HSE06 hybrid DFT predicts that the (100) surface of Sr2Ti2Bi2OF2 (space group I4/mmm) (8.1 Å film) has a calculated band gap E_g of 0.00 eV.
PBEsol+DMFT predicts that the Mg₂MnGaN₄(110) surface (space group Pmn2₁) (8.5 Å film) has a calculated band gap E_g of 0.99 eV.
HSE06 hybrid DFT predicts that the (110) surface of TiPdAu (space group I4mm) (9.4 Å film) has a calculated band gap E_g of 0.00 eV.
r2SCAN+rVV10 gives the MgSc₅Ni₄(110) surface (space group P4/mmm) (6.7 Å film) a calculated band gap E_g of 0.00 eV.
HSE06 hybrid DFT predicts that the Mg₅In₂Sn₂(001) surface (space group C2/m) (6.2 Å film) has a calculated band gap E_g of 0.00 eV.
HSEsol predicts that the (110) surface of M-type GdTaO4 (space group C2/c) (9.6 Å film) has a calculated band gap E_g of 5.26 eV.
HSE06 hybrid DFT predicts that the MgSc₃In₂(101̄0) surface (space group P3̄m1) (8.6 Å film) has a calculated band gap E_g of 0.00 eV.
PBEsol+DMFT predicts that the (110) surface of NaBa2RuO6 (space group Fm-3m) (11.6 Å film) has a calculated band gap E_g of 0.00 eV.
HISS gives the (110) surface of NiAl4 (space group I4/mmm) (7.8 Å film) a calculated band gap E_g of 0.00 eV.
HISS predicts that MgWRh₂ (space group P4/mmm) has a calculated band gap E_g of 0.00 eV.
r2SCAN meta-GGA predicts that Ba₃CaAg₄Se₂Te₂F₄ (space group I4mm) has a calculated band gap E_g of 1.51 eV.
DFT (PBEsol) gives LaYIrGa (space group Amm2) a calculated band gap E_g of 0.00 eV.
DFT (PBEsol) predicts that the V₈Pt(101) surface (space group I4/mmm) (5.7 Å film) has a calculated band gap E_g of 0.00 eV.
HSE06@PBE gives magnesium metagermanate (MgGeO₃) (space group Cm) a calculated band gap E_g of 2.00 eV. As measured, MgGeO3 (Pbca) has an optical gap of 5.68 eV (polycrystal, 295 K, diffuse reflectance).
r2SCAN meta-GGA gives a (0001)-oriented slab of InSn₃ (about 11 Å thick, with Ga for the outermost In) a calculated band gap E_g of 0.00 eV.
DFT (PBEsol) predicts that Mg₃BeC₂ (space group Pn3̄m) has a calculated band gap E_g of 0.66 eV.
HSE06 hybrid DFT gives the Sr₃InAlSi₂(100) surface (space group Imm2) (8.5 Å film) a calculated band gap E_g of 0.00 eV.
HSE06 hybrid DFT gives the TiV₃(100) surface (space group P4/nmm) (6.0 Å film) a calculated band gap E_g of 0.00 eV.
HSE06 hybrid DFT predicts that Sc₄FeGa₃ (space group P4/mmm) has a calculated band gap E_g of 0.00 eV.
HSE06 hybrid DFT predicts that the (110) surface of Hf5NbRh4 (space group P4/mmm) (9.3 Å film) has a calculated band gap E_g of 0.00 eV.
r2SCAN+SOC gives the Ta₅Ga₃(101) surface (space group I4/mcm) (11.3 Å film) a calculated band gap E_g of 0.00 eV.
HSE06 hybrid DFT gives the (110) surface of FeIr2Rh (space group Pmm2) (6.5 Å film) (remark: not the ground state) a calculated band gap E_g of 0.00 eV.
HISS+SOC predicts that the (112̄0) facet of cesium tribromide (CsBr₃) (space group R3̄m) (16.0 Å film) has a calculated band gap E_g of 3.48 eV.
HSE06 hybrid DFT predicts that the CaAu₂Si₂(100) surface (space group I4/mmm) (10.8 Å film) has a calculated band gap E_g of 0.00 eV.
HSE06 hybrid DFT gives a (100) film of AgCu7 (about 7 Å thick, with Ti for the outermost Ag) a calculated band gap E_g of 0.00 eV.
HSE06 hybrid DFT gives the Be₂Zn₃SSe₄(010) surface (space group Cm) (3.8 Å film) a calculated band gap E_g of 4.02 eV.
PBEsol+DMFT gives a nanosheet of PdSnS₄ (space group P2/m) (1 layer) a calculated band gap E_g of 0.97 eV.
r2SCAN+D3(BJ)-ATM gives potassium uranate (K₂UO₄) (space group I4/mmm) a calculated band gap E_g of 2.24 eV.
EV93 gives Ni₃GaB (space group R3̄m) a calculated band gap E_g of 0.00 eV.
DFT (PBEsol) predicts that the (001) facet of silver nickelate (AgNiO₂) (space group C2/c) (5.0 Å film) (remark: doubtful: the gap is so narrow that the bands may be crossed or inverted) has a calculated band gap E_g of 0.13 eV.
HISS predicts that MgHg₂MnTe₄ (space group P4̄m2) has a calculated band gap E_g of 1.32 eV.
DFT (PBEsol) gives Ca₄Mg₄SiGe₃ (space group I4mm) a calculated band gap E_g of 0.00 eV.